Within PET-MAD-S 1.6 (machine-learned potential), triclinic In3GaAl2N6 in P1 is found to have a V/N of 13 A^3/atom. Within r2SCAN, orthorhombic InTaO4 (indium orthotantalate) in Cmc21 is found to have a V/N of 13 A^3/atom. In experiments on InTaO4 (P2/c), the volume is 11.98 Å³/atom (diffraction). Within PBEsol, tetragonal V5RuGe2 in P-4m2 is found to have a V/N of 13 A^3/atom. monoclinic AgAuIn3 in P2/m was studied in MACE-MPA-0 (machine-learned potential), where its V/N equals 24 A^3/atom. Within r2SCAN, orthorhombic NbRu2CoAl2 in Pmma is found to have a V/N of 14 A^3/atom. Within MACE-MPA-0 (machine-learned potential), AgGa2PSe2 in I-4m2 (-0.5% biaxial strain in the (001) plane) is found to have a V/N of 24 A^3/atom. orthorhombic ScNi2Pt2Au in Imm2 ((001) plane strained biaxially by +0.8%) was studied in PBEsol, where its V/N equals 15 A^3/atom. Within MACE-MPA-0 (machine-learned potential), V4Pd4AgAu3 in C2 (-1% biaxial strain in the (001) plane) is found to have a V/N of 15 A^3/atom. chalcopyrite CdSnP2 in I-42d (+1.5% biaxial strain in the (001) plane) was studied in r2SCAN, where its V/N equals 26 A^3/atom. Within MACE-MPA-0+D3(BJ) (machine-learned potential), trigonal Mg3Cd2ZnTe6 in P3m1 is found to have a V/N of 33 A^3/atom. Within r2SCAN-L, In2Ga2AsSb3 in R-3m (-1.5% uniaxial strain along [0001]) is found to have a V/N of 25 A^3/atom. orthorhombic TiPtO4 in Cmmm was studied in r2SCAN+D3(BJ), where its V/N equals 11 A^3/atom. Within r2SCAN, trigonal Co7RhNi2 in P3m1 is found to have a V/N of 11 A^3/atom. Within PBEsol, rhombohedral Ti3MoN4 in R-3m ((0001) plane strained biaxially by +1%) is found to have a V/N of 10 A^3/atom. Within PBEsol, Mg2Au2Ga in Immm (+1% biaxial strain in the (010) plane) is found to have a V/N of 19 A^3/atom. trigonal La6Mn2InGaS14 in P3 (ferromagnetic) was studied in r2SCAN+rVV10, where its V/N equals 23 A^3/atom.